C (space group R-3m), +0.5% uniaxial strain along [0001] by rVV10 -> volume 9.1 Å³ per atom [expt.: unstrained C (Fd-3m): volume 5.67 Å³/atom (323 K, diffraction)]
CdI2-type SiS₂ by HSE06+D3 -> volume 18.2 Å³ per atom [expt.: SiS2 (I-42d): volume 21.34 Å³/atom (diffraction)]
IrCu (space group Pm3̄m, cubic) by DFT (r2SCAN) -> volume 12.9 Å³ per atom
Mg₈Pd₂Ag₄SnSi (space group C2/m, monoclinic), under an applied pressure of 6 GPa by DFT (r2SCAN) -> volume 16.7 Å³ per atom
RuCo6 (space group C2/m), -0.5% biaxial strain in the (100) plane by DFT-PBEsol -> volume 10.8 Å³ per atom
VNi₅Cu₂ (space group I4/mmm, tetragonal) by DFT-PBEsol -> volume 10.8 Å³ per atom
Y₂Zn₂In (space group P4/mbm, tetragonal) by HSEsol -> volume 22.3 Å³ per atom
MgHfNi₄ (space group F4̄3m, cubic) by BEEF-vdW -> volume 13.5 Å³ per atom
NaAuC₂ (space group P4/mmm, tetragonal), +1% equibiaxial strain in (001) by DFT (r2SCAN) -> volume 18.4 Å³ per atom
Ti₂Ru₄Ni₂Al₃Si (space group I4mm, tetragonal), -2% equibiaxial strain in (001) by PET-OMat-S (machine-learned potential) -> volume 13.0 Å³ per atom
CaYSe2 (space group P4/mmm) by MS0 -> volume 24.9 Å³ per atom
normal spinel Mg2SnO4 (space group Fd-3m) by DFT (r2SCAN) -> volume 11.2 Å³ per atom
C16H4F6P2Se2 (space group P-1), at 6 GPa by HSE06+D3 -> volume 10.4 Å³ per atom
AgNCO (space group R3m, rhombohedral) by vdW-DF-cx (remark: doubtful: it relaxed to a cell whose proportions differ from the given one's by over 8%) -> volume 14.2 Å³ per atom
InGa₂BSb₄ (space group R3m, rhombohedral) by DFT-PBEsol -> volume 27.2 Å³ per atom
Ba₂PdCu₃Ga₄ (space group P4̄m2, tetragonal) by DFT (r2SCAN) -> volume 21.1 Å³ per atom
K₂HgSiTe₄ (space group I4̄2m, tetragonal), uniaxial [001] strain of +1.5% by PET-MAD-S 1.6 (machine-learned potential) -> volume 33.7 Å³ per atom
Hf₆ScGaN (space group F4̄3m, cubic) by PET-OMat-S (machine-learned potential) -> volume 19.5 Å³ per atom
Zr₆N (space group P3̄1m, trigonal), uniaxial [112̄0] strain of +0.5% by DFT (r2SCAN) -> volume 20.8 Å³ per atom
CaBi2GeO6 (space group R3) by DFT (r2SCAN) -> volume 13.6 Å³ per atom
rock-salt CuH by AM05 -> volume 7.0 Å³ per atom [expt.: CuH (P63mc): volume 8.36 Å³/atom (diffraction)]
HfZrCu₂Ga₂ (space group P6̄m2, hexagonal), uniaxial [0001] strain of +1% by DFT-PBEsol -> volume 15.9 Å³ per atom
YAgCuCd (space group F4̄3m, cubic) by MACE-MPA-0 (machine-learned potential) -> volume 20.5 Å³ per atom
LaNiAl (space group P6̄2m, hexagonal), +2.4% equibiaxial strain in (0001) by PET-OMAD-S (machine-learned potential) -> volume 19.4 Å³ per atom
MnSn₂TaO₈ (space group Immm, orthorhombic) by DFT-PBEsol -> volume 11.6 Å³ per atom
Au₂CuAlTe₄ (space group P1, triclinic) by DFT (r2SCAN) -> volume 28.6 Å³ per atom
B₂NP (space group Pmn2₁, orthorhombic) by DFT (r2SCAN) -> volume 8.7 Å³ per atom
LiAg2BiSe4 (space group I-4) by DFT-PBEsol -> volume 26.6 Å³ per atom
LiCa₂AgCl₆ (space group R3, rhombohedral), under an applied pressure of 1.5 GPa by DFT-PBEsol -> volume 22.8 Å³ per atom
Ga₃Al₅N₇As (space group P3m1, trigonal) by DFT (r2SCAN) -> volume 12.4 Å³ per atom
NiPd₇B₄ (space group Cm, monoclinic) by PET-MAD-S 1.6 (machine-learned potential) -> volume 12.3 Å³ per atom
Ta₂MoS₄Se₂ (space group P6̄m2, hexagonal), +1.5% equibiaxial strain in (0001) by DFT (LDA) -> volume 19.5 Å³ per atom